formula  space group  case  method  remark  result  lab value
Ba5Mg  P4/mmm  -  HISS  -  bulk modulus 10 GPa  -
V2MoPb  Ama2  -  r²SCAN  -  formation energy 0.19 eV/atom  -
SrLa2PbO6  R-3  -  r²SCAN  -  median energy of the optical transitions 7.889 eV  -
ordered Hg0.25Zn0.75S0.25Se0.75  Cm  -  MS1  -  mean electron effective mass 0.10 m_e  -
epsilon-FeSi  -  at 4 GPa  GW (G0W0@PBE)  -  calculated smallest direct gap 0.294 eV  FeSi (P213) at ambient pressure: smallest direct gap 0.08 eV (single crystal, 4.2 K, infrared reflectivity and THz spectroscopy)
MoRh8  I4/mmm  -  GFN1-xTB (tight binding)  without LO-TO splitting  highest zone-center phonon frequency 194 cm-1  -
PbCd2S3  P3m1  -  GLLB-SC  -  calculated smallest direct gap 2.745 eV  -
BeHgMgS3  Imm2  -  rSCAN  doubtful: it includes the strain energy of another functional's geometry  formation energy -0.95 eV/atom  -
MgZrPt4Ga2  Amm2  +3% biaxial strain in the (001) plane  r²SCAN  -  calculated band gap 0.00 eV  -
MoO3-II  P2_1/m  -0.5% biaxial strain in the (001) plane  LDA  -  energy relative to the unstrained cell 0.626 meV/atom; mean in-plane stress, positive in tension -1.676 GPa  -
NbW2Se2Te4  P3m1  -  PET-OMat-S (machine-learned potential)  doubtful: it includes the strain energy of another functional's geometry  formation energy -0.33 eV/atom  -
Sr3Fe2SnS9  P-3m1  -  HSE  -  calculated band gap 0.00 eV  -